Computed values

crystal & symmetry & measured & functional & result \\
\hline
Ag₂Al & P6̄2m, no. 189 & Ag2Al (Mg type (hP2), P63/mmc): density = 8.12 g/cm³ & r2SCAN & shear modulus 40.2 GPa; Young's modulus 107 GPa; Poisson ratio 0.34; density 8.17 g/cm³; hydrostatic bulk modulus 109 GPa; universal anisotropy index 0.34 \\
CuTe₃ & R3̄m, no. 166 & - & r²SCAN+rVV10 & unscreened plasma energy of free electrons 7.03 eV; least unscreened plasma energy over polarisations 6.19 eV; lowest plasmon 17.47 eV; plasmonic quality −ε1/ε2 at 633 nm 2.4; sunlight absorbed by an opaque piece 14 %; daylight through a 10 nm film 21 % \\
Sc₃HfPt₂ & Pmc2₁, no. 26 & - & r2SCAN & unscreened plasma energy of free electrons 2.33 eV; least unscreened plasma energy over polarisations 2.01 eV; lowest plasmon 13.51 eV; sunlight absorbed by an opaque piece 50 %; daylight through a 10 nm film 28 %; width of hyperbolic range 0.00 eV \\
Np₃ZrP₄ & Cmmm, no. 65 & - & r2SCAN & net magnetic moment 1.4 μB/atom \\
Rb₂Pm₂NpS₆ & C2/m, no. 12 & - & r²SCAN+rVV10 & field gradient Vzz (Rb) -4.83 ×10²¹ V/m²; field gradient's asymmetry (Rb) 0.12; quadrupole coupling size (Rb) 15.6 MHz; highest NQR line (Rb) 7.81 MHz \\
VNi4Ru & Cmcm & - & r2SCAN & width of hyperbolic range 0.00 eV; mean interband ε2 from 800 to 2500 nm 74 \\
Ti₂InS & R3m, no. 160 & - & r2SCAN & permittivity at 633 nm (ε1) 5.5; permittivity at 633 nm (ε2) 23 \\
Li5Fe3O2F10 & P1 & - & r²SCAN+U & volume 10 Å³/atom \\
Ce₂Rh₂Tl & P4/mbm, no. 127 & - & r2SCAN & formation energy -0.7 eV/atom \\
Hf2TiN2 & Pnma & - & r2SCAN & reflectance (450 nm) 45 %; reflectance (550 nm) 50 %; reflectance (633 nm) 56 %; reflectance (650 nm) 57 % \\
Sr₂Cu₄BiAs₃ & P4̄m2, no. 115 & - & r2SCAN & calculated band gap with spin-orbit coupling 0.00 eV \\
CoPt₁₂In₃ & P4/mmm, no. 123 & - & r2SCAN & mean Bader basin volume (Co) 9.8 Å³; mean Bader basin volume (Pt) 17.0 Å³; mean Bader basin volume (In) 12.7 Å³ \\
ScCoPdSn & F4̄3m, no. 216 & - & r2SCAN & interband ε2 (0.5 eV) 23; interband ε2 (0.75 eV) 18; interband ε2 (1 eV) 46; interband ε2 (1.25 eV) 30; interband ε2 (1.5 eV) 20; interband ε2 (2 eV) 15 \\
Y₆Ag₂Ge & P6̄2m, no. 189 & - & r2SCAN & magnetisation 0.17 T; spin polarisation at Fermi level 7 % \\
Y₆C₂OS₃ & C2/m, no. 12 & - & r2SCAN & wavelength (dip in reflectance) 710 nm; reflectance (dip in reflectance) 10 % \\
MgMnCu₄In₂ & P4/mmm, no. 123 & - & r2SCAN & nearest neighbours (Cu–In) 2.67 Å; nearest neighbours (Mn–Cu) 2.67 Å; nearest neighbours (Mg–Cu) 2.74 Å \\
ZrPt₂Ag & P4/mmm, no. 123 & - & r2SCAN & electrons per atom (filled shells, Zr 4d) 2.9; band centre from the Fermi level (filled shells, Zr 4d) -3.55 eV; electrons per atom (filled shells, Pt 5d) 9.0; band centre from the Fermi level (filled shells, Pt 5d) -3.56 eV; electrons per atom (filled shells, Ag 4d) 9.8; band centre from the Fermi level (filled shells, Ag 4d) -5.15 eV \\
Na2CrHfS4 & P2/m & - & HSE06 & calculated least direct gap 0.94 eV \\
La₂Mg₁₂Pt₇ & P6̄, no. 174 & - & r2SCAN & mean Bader charge (La) 1.59 e; mean Bader charge (Mg) 1.52 e; mean Bader charge (Pt) -3.06 e \\
Sr2SiS4 & P21/m & - & r2SCAN & mean electron effective mass 0.89 m_e \\
perovskite NdNiO₃ & Pnma, no. 62 & - & r²SCAN+U & mean Bader basin volume (Nd) 15.4 Å³; mean Bader basin volume (Ni) 7.2 Å³; mean Bader basin volume (O) 11.0 Å³ \\
Sr₃Cr₂MoO₉ & P3̄m1, no. 164 & - & r²SCAN+U & energy above hull 0.0 meV/atom; density 5.66 g/cm³ \\
SrZrPt₂Zn₂ & P3̄m1, no. 164 & - & r2SCAN & quadrupole coupling size (Zr) 2.62 MHz; highest NQR line (Zr) 0.785 MHz; field gradient Vzz (Zn) 8.23 ×10²¹ V/m²; field gradient's asymmetry (Zn) 0.00; quadrupole coupling size (Zn) 24.3 MHz; highest NQR line (Zn) 7.28 MHz \\
La2NiIrGe4 & Amm2 & - & r2SCAN & states at the Fermi level 0.47 per eV per atom \\
YSc₆Se₈ & Fm3̄m, no. 225 & - & r2SCAN & electrons per atom (filled shells, Y 4d) 2.1; electrons per atom (filled shells, Sc 3d) 1.9; band centre from the Fermi level (filled shells, Sc 3d) -3.41 eV; electrons per atom (filled shells, Se 4p) 4.7; band centre from the Fermi level (filled shells, Se 4p) -4.75 eV \\
Na₂HfGe₂O₇ & P1̄, no. 2 & - & r2SCAN & hole mass (at 19° from [101]) 2.9 m_e; hole mass (at 25° from [1−10]) 5.5 m_e; hole mass (at 17° from [110]) 26 m_e \\
Sc₆Pb₅ & Ibam, no. 72 & - & r2SCAN & elastic constant (C44) 34.9 GPa; elastic constant (C55) 38.9 GPa; elastic constant (C66) 35.3 GPa \\
Ba3Sb2O6 & C2/m & Ba3Sb2O6 (P-1): volume = 20.26 Å³/atom (diffraction) & r2SCAN & volume 19 Å³/atom \\
ZnCrF6 & R-3 & - & r²SCAN+U & hole mass (in the ab plane) 6.6 m_e; hole mass (along c) 12 m_e \\
GaSiSe & R-3m & - & r²SCAN+rVV10 shifted to the HSE06 gap & refractive index at long wavelengths 2.88; electronic permittivity 8.32; refractive index at 589 nm 3.16; birefringence at long wavelengths 0.014; birefringence at 589 nm 0.064; onset of direct absorption at 1 per μm 1.77 eV \\
ZrNi₂ & Cmcm, no. 63 & - & r2SCAN & resistivity times mean free path along worst axis 19.5 ×10⁻¹⁶ Ω m² \\
γ-sodium aluminate & - & - & r2SCAN & nearest neighbours (Al–O) 1.76 Å; nearest neighbours (Na–O) 2.29 Å \\